First-principles data

Calculations on TiPtS2Se2 (P-3m1) (at 1.5 GPa) with BEEF-vdW yield a cell volume per atom of 20.7 Å^3/atom.
With vdW-DF2, we obtain for Ba3LaO4 (C2/m) an E_f of -3.01 eV/atom.
With HSE06, we obtain for Zn3TeS2 (I2_12_12_1, #24) (under biaxial strain of +2% in the (001) plane) a computed band gap of 1.83 eV.
Calculations on Ga3NP2 (Imm2, #44) with HSEsol yield a computed band gap of 1.12 eV.
Calculations on YbNi2Si2 (I4/mmm) with PBEsol yield a wavenumber of the lowest-lying optical phonon at the Brillouin zone centre (negative if imaginary) of 132.1 cm^-1.
Calculations on SiGe9 (Cm, #8) with HSE12s yield a computed direct band gap of 1.186 eV and a harmonic average of the effective mass of holes over crystal directions of 0.101 m_0.
Calculations on SnSeTe (P-3m1, #164) (under biaxial strain of -1.5% in the (0001) plane) with v2-sregTM yield a DOS within ~0.2 eV of E_F of 0.526 states/eV per atom.
With PBEsol, we obtain for Ca3VO4 (calcium vanadium oxide) (Cmmm, #65) (remark: not the ground state) a cell volume per atom of 12.3 Å^3/atom.
With Stillinger-Weber (force field), we obtain for cubic zinc(II) selenide (under biaxial strain of +2% in the (110) plane) a cell volume per atom of 23.3 Å^3/atom. In the lab, unstrained ZnSe (F-43m) shows a volume of 22.76 Å³/atom (diffraction).
Calculations on the W-Al compound WAl5 (R32, #155) with OFR2 yield a cell volume per atom of 15.0 Å^3/atom.
With HSE06, we obtain for Sr2Au4ZnAgAl4 (C2/m) (at 0.5 GPa) a cell volume per atom of 21.1 Å^3/atom.
With r2SCAN+rVV10, we obtain for the Zn-Y-Ga-Sn compound ZnYGaSn (Pmmm, #47) a DOS within ~0.2 eV of E_F of 0.416 states/eV per atom.
With LDA, we obtain for the V-Mo-Mn-Cr compound V6Mo3MnCr2 (Cmmm, #65) (-1.2% [010] uniaxial strain) a computed band gap of 0.00 eV.
Calculations on the Nb-Al compound NbAl7 (Fm-3m, #225) with r²SCAN yield an electronic mean free path at T = 300 K of 4.325 nm.
Calculations on CuScS2 (copper scandium sulfide) (I-42d, #122) with PET-OMAD-S+D3(BJ) (machine-learned potential) yield a wavenumber of the lowest-lying optical phonon at the Brillouin zone centre (negative if imaginary) of 50.26 cm^-1.
With HSE06, we obtain for chalcopyrite CuBS2 a computed band gap of 2.78 eV. In the lab, it shows an optical gap of 3.61 eV (at an unstated temperature, by diffuse reflectance, on a powder).
Calculations on scandium sesquitelluride (R-3c, #167) with PET-OMAD-S (machine-learned potential) yield a cell volume per atom of 29.3 Å^3/atom. In the lab, Sc2Te3 (Fddd) shows a volume of 29.41 Å³/atom (298 K, diffraction).
With SevenNet-l3i5 (machine-learned potential), we obtain for Pd2Ni (I4/mmm) (+3% uniaxial strain along [001]) (remark: doubtful: it relaxed to a cell whose proportions differ from the given one's by over 8%; without LO-TO splitting) a highest phonon wavenumber at q = 0 (without LO–TO splitting) of 247 cm^-1.
With TM, we obtain for Cd4HgSeTe4 (I-4, #82) a harmonic average of the effective mass of holes over crystal directions of 0.144 m_0.
Calculations on BaSr2CaTe4 (barium strontium calcium telluride) (P2/m, #10) (under biaxial strain of +0.5% in the (100) plane) with r²SCAN yield a wavenumber of the lowest-lying optical phonon at the Brillouin zone centre (negative if imaginary) of 48.39 cm^-1, a mean electronic dielectric constant ε_∞ of 5.468 and a long-wavelength refractive index n_∞ averaged over polarisation directions of 2.338.
With PBEsol, we obtain for SnSi3 (Cmcm) (-3% biaxial strain in the (001) plane) a cell volume per atom of 22.4 Å^3/atom.
With PET-MAD-S 1.6 (machine-learned potential), we obtain for Al2SnSe (aluminum tin selenide) (I-42d, #122) (remark: without LO-TO splitting) a highest phonon wavenumber at q = 0 (without LO–TO splitting) of 344 cm^-1.
With LDA, we obtain for Cd2HfO4 (cadmium hafnium oxide) (C2/m, #12) a harmonic average of the effective mass of holes over crystal directions of 1.517 m_0.
Calculations on α-zirconium ([11-20], [0001] shear strain component = +3%) with rev-vdW-DF2 yield a DOS within ~0.2 eV of E_F of 1.110 states/eV per atom, an avg. Fermi velocity v_F of 2.934 10⁵ m/s, an energy relative to the unstrained structure of 1.360 meV atom⁻¹ and a shear component of the stress tensor of 0.644 GPa.